PBEsol gives P at the Te position (next to 2 Bi and 1 Sb) in a sheet of BiSbSTe$_{2}$ (12.5% P) (remark: doubtful) an electron work function of 5.21 eV.
r²SCAN predicts that a (110) slab of Heusler LiAg$_{2}$In (space group Fm$\bar{3}$m, no. 225) (7.1 Å film) (remark: doubtful: the cell's symmetry or starting geometry may have kept it from a lower structure) has an electron work function of 4.12 eV.
SCAN predicts that a (10$\bar{1}$0) slab of HfTi$_{2}$N$_{3}$ (space group P$\bar{3}$m1, no. 164) (5.3 Å film) has an electron work function of 4.15 eV.
PBEsol gives a (11$\bar{2}$0) slab of ZrTiN$_{2}$ (space group R$\bar{3}$m, no. 166) (7.8 Å film) an electron work function of 2.82 eV.
LDA predicts that the (100) surface of MoRuGe2 (space group P21) (14.7 Å film) has an electron work function of 4.84 eV.
r²SCAN gives a (100) slab of TiTa$_{2}$W$_{3}$ (space group P2/m, no. 10) (5.6 Å film) an electron work function of 3.84 eV.
RPBE gives a thin film exposing the (111) face of gold (Au) (about 7 Å thick) an electron work function of 5.22 eV.
PBEsol gives a (001) film of TaB (about 8 Å thick, with Mo for the outermost Ta) an electron work function of 4.14 eV.
PBEsol predicts that the (100) surface of HgGeSe2 (space group Pmn21) (5.9 Å film) has an electron work function of 5.42 eV.
r2SCAN+SOC predicts that a (001) slab of thorium dodecaboride (ThB$_{12}$) (space group Fm$\bar{3}$m, no. 225) (3.8 Å film) has an electron work function of 4.98 eV.
PBEsol predicts that a (100) slab of AuCuAl$_{4}$ (space group I422, no. 97) (12.3 Å film) has an electron work function of 4.44 eV.
PBEsol predicts that a two-dimensional (2D) nanosheet of SnGeSb$_{4}$Te$_{8}$ (space group Cm, no. 8) (2 layers) (remark: doubtful) has an electron work function of 4.19 eV.
PBE gives a (110) slab of rock-salt yttrium(III) nitride (8.6 Å film) an electron work function of 2.61 eV.
PBEsol gives a (001) slab of MnP-type iridium monosilicide (space group Pnma, no. 62) (6.3 Å film) an electron work function of 4.95 eV. Measurements on IrSi (Pnma) find a work function of 5.08 eV (photoemission in UHV).
PBEsol predicts that a (110) slab of B2 MnRh (12.7 Å film) has an electron work function of 4.60 eV.
PBEsol gives the (010) surface of MoGe2 (space group Pnma) (3.5 Å film) an electron work function of 4.34 eV.
PBE predicts that a (0001) slab of Sc$_{3}$Cd (space group P6$_{3}$/mmc, no. 194) (7.8 Å film) has an electron work function of 3.74 eV.
PBE predicts that a (010) slab of tungsten diphosphide (WP$_{2}$) (space group Cmc2$_{1}$, no. 36) (11.2 Å film) has an electron work function of 4.90 eV.
PBE predicts that a thin film exposing the (100) face of Zr$_{3}$Si$_{2}$ (about 11 Å thick, with As for the outermost Si) has an electron work function of 3.69 eV.
PBE predicts that a (001) slab of NaCl-type yttrium monoselenide (11.4 Å film) has an electron work function of 2.99 eV.
PW91 predicts that a (110) slab of β-nickel monoaluminide (8.2 Å film) has an electron work function of 4.80 eV. As measured, it has a work function of 4.8 eV (single crystal, (110) face).
PBE predicts that a (001) slab of W$_{2}$Mo$_{5}$ (space group C2/m, no. 12) (15.7 Å film) has an electron work function of 3.83 eV.
PBEsol predicts that the (001) surface of FeB-type TiSi (space group Pnma) (10.0 Å film) has an electron work function of 4.13 eV.
PBE+D2 predicts that a sheet of NiGa2S4 (space group P-3m1) (2 layers) (remark: not the ground state; doubtful) has an electron work function of 4.40 eV.